First-principles data

| Compound | Symmetry | System | Method | Remark | Atomic volume [Å^3/atom] | experiment |
|---|---|---|---|---|---|---|
| MnSn2 | I4/mcm | - | r2SCAN | doubtful | 21.3 | volume = 20.13 Å³/atom (diffraction) |
| Fe₃Rh₃AsP₂ | Pm | ε_[010] = +1.5%, uniaxial | MACE-MPA-0 (machine-learned potential) | - | 13.1 | - |
| Ba2ZrTiO6 | P4mm | - | PET-OMAD-S (machine-learned potential) | - | 13.7 | - |
| Ag (silver) | Fm3̄m | P = 6 GPa | CHGNet 0.3.0 (machine-learned potential) | - | 16.9 | Ag (Fm-3m) at ambient pressure: volume = 17.05 Å³/atom (293 K, diffraction) |
| fluorite-type mercuric fluoride | - | - | PBEsol+D3(BJ) | - | 13.5 | volume = 14.17 Å³/atom (diffraction) |
| ordered Ta₀.₅Nb₀.₅N | Pm | ε_[100] = +1%, uniaxial | PET-OMat-S (machine-learned potential) | - | 11.7 | - |
| K2AuF4 | C2/m | started as C2/m | PBE | - | 18.5 | - |
| K₂BaSnO₄ | C2/m | (100) plane strained biaxially by +1.2% | PBEsol | - | 17.4 | - |
| TiGeSi | C2/c | -0.8% biaxial strain in the (001) plane | BLYP | - | 16.1 | - |
| ordered Mg₀.₇₅Zn₀.₂₅O | Pmm2 | - | PBEsol | - | 11.1 | - |
| ordered Ge₀.₃Si₀.₇ | Imm2 | P = 6 GPa | PBEsol | - | 19.5 | - |
| TaNbSe₅ | Amm2 | P = 1 GPa | PBEsol | - | 27.1 | - |